- NiPdCoMn [Pmm2], +2.25% biaxial strain in the (100) plane: PBEsol a-axis lattice constant 2.600 Å, lattice parameter b 3.640 Å, c-axis length 5.320 Å, crystallographic density Dx 9.203 g cm⁻³, mean distance to the closest neighbouring atom 2.498 Å, min. Ni–1NN distance 2.514 Å
- Ge7C [Amm2]: PBE theoretical bandgap energy 0.00 eV
- PtSe2, two-dimensional structure, +2.4% uniaxial strain in its plane, at right angles to a shortest lattice vector: PBEsol (remark: doubtful) hole conductivity effective mass (directional harmonic mean) 0.658 m0
- TaTi3Si4 [Pmmm]: PBEsol K0 151 GPa
- ZnAl2O4 spinel [Fd-3m]: PBEsol (remark: doubtful) hole conductivity effective mass (directional harmonic mean) 0.863 m0
- AlTi6SiC4 [P-6m2]: PW91 density of states within about 0.4 eV of the Fermi energy 0.305 states/eV per atom
- PbSnSbBi [R3m]: r2SCAN density of states within about 0.2 eV of the Fermi energy 0.500 states/eV per atom, ⟨vF⟩ 6.773 10⁵ m/s
- Nb3AsP2 [Cm], Cm order with 50% unlike pairs: PBEsol volume 16.1 Å^3/atom
- zircon-type VErO4: PBE+U volume 13.5 Å^3/atom; vs experiment: volume = 13.17 Å³/atom (diffraction)
- NiIr2CoSi4 [Pm]: PBE min. Si–1NN distance 2.315 Å, largest Si–ligand distance in the first coordination shell 2.756 Å
- NiTi7Si8 [Pm]: SevenNet-l3i5 (machine-learned potential) formation energy from the elements -0.70 eV per atom
- SnGe5Te3Se3, two-dimensional structure: PBEsol mean distance to the closest neighbouring atom 2.621 Å, vertical height h between the lowest and highest atoms 2.893 Å, a-axis lattice constant 5.938 Å, lattice parameter b 9.252 Å, average first-shell bond length around the Te site 2.815 Å